HSE06 run on tetragonal AlPtRhTi in I-4m2, in the TiCoPtAl lattice finished: theoretical energy gap = 0.0 eV
HSE06 run on monoclinic CdGaInSe2Te2 in C2 finished: theoretical energy gap = 1.8 eV
r²SCAN run on trigonal Ge2SSnTe2 in P3m1, at 4 GPa finished: theoretical energy gap = 0.4 eV
HSEsol run on cubic Ga3Y in Pm-3m, in the YAl3 lattice finished: theoretical energy gap = 0.0 eV
GW (G₀W₀@r2SCAN) run on monoclinic S5Sc8Se7 in C2 finished: theoretical energy gap = 2.0 eV
HSE06 run on trigonal Ca2O3Sr in P-3m1, at 4 GPa finished: theoretical energy gap = 4.9 eV
HSE06 run on hexagonal NiP2V in P63/mmc finished: theoretical energy gap = 0.0 eV
HSE06 run on NaLi3Be2S4 in Cm, at 2 GPa finished: theoretical energy gap = 5.1 eV
DD-RSH-CAM run on MgZrIrAl in F-43m finished: theoretical energy gap = 1.1 eV
HSEsol run on monoclinic LuO8ScTa2 in C2 finished: theoretical energy gap = 5.4 eV
HISS+SOC run on rhombohedral Hg4Se3Te in R3m finished: theoretical energy gap = 0.0 eV
HSE06 run on hexagonal N3Ta2V in P-62c, in the Ta2NbN3 lattice finished: theoretical energy gap = 0.0 eV
PBEsol run on tetragonal InZr4 in I4/m finished: theoretical energy gap = 0.0 eV
HISS run on cubic CInMn3 in Pm-3m finished: theoretical energy gap = 0.0 eV
HSE06 run on hexagonal NSn in P-62m finished: theoretical energy gap = 0.0 eV
HSE06 run on monoclinic BiBrCa4ClP in P2/m finished: theoretical energy gap = 1.3 eV
HSE06 run on rhombohedral C4MoVW2 in R3m, in the Ti2VMoC4 lattice finished: theoretical energy gap = 0.0 eV
r2SCAN+SOC run on rhombohedral AuGaIn2 in R3m finished: theoretical energy gap = 0.0 eV
HSE06 run on RuRh2 in I4/mmm finished: theoretical energy gap = 0.0 eV
HSE06 run on hexagonal Pb2SeTe in P-6m2 finished: theoretical energy gap = 1.3 eV; vs experiment: PbSe0.5Te0.5 (alloy, Fm-3m): band gap = 0.3 eV (300 K, optical gap)
optB88-vdW run on Nb2Ni4Al3Ge3 in I4/mmm finished: theoretical energy gap = 0.0 eV
TASK run on monoclinic O3SnTi in P21/m, (010) plane strained biaxially by +2.4% finished: theoretical energy gap = 2.7 eV; vs experiment: unstrained O3SnTi (R-3): band gap = 1.82 eV (powder, diffuse reflectance)
DSH run on tetragonal AlMg2NaS4 in I-42m, +2.4% (100) biaxial strain, out-of-plane dimension fixed finished: theoretical energy gap = 5.2 eV
HSE06 run on rhombohedral CaSSeY in R3m, +3.6% shear, axes [0001] and [1-100] finished: theoretical energy gap = 0.0 eV
revTPSS run on hexagonal Hf2OS in P63/mmc, in the Hf2CS lattice finished: theoretical energy gap = 0.0 eV
r2SCAN0 run on tetragonal Cd2MgS2Se in I-4m2 finished: theoretical energy gap = 3.3 eV
MS1 run on CdCN2 in I-42d, on the lattice of ZnCN2 (remark: doubtful: a control may not isolate what it is meant to, or may not be quite as described) finished: theoretical energy gap = 2.8 eV
LDA run on BiInO3 in Pna21, +1.5% biaxial strain in the (010) plane finished: theoretical energy gap = 2.8 eV
LDA run on tetragonal CdK2O2 in I4/mmm finished: theoretical energy gap = 1.7 eV
DSH+SOC run on tetragonal AlIn2N4Sc in I4/mmm, at 8 GPa finished: theoretical energy gap = 2.6 eV
r2SCAN0 run on tetragonal AlGa2Sb3 in I-4m2 finished: theoretical energy gap = 1.8 eV
r²SCAN run on B1 cesium fluoride finished: theoretical energy gap = 6.1 eV; vs experiment: band gap = 10.0 eV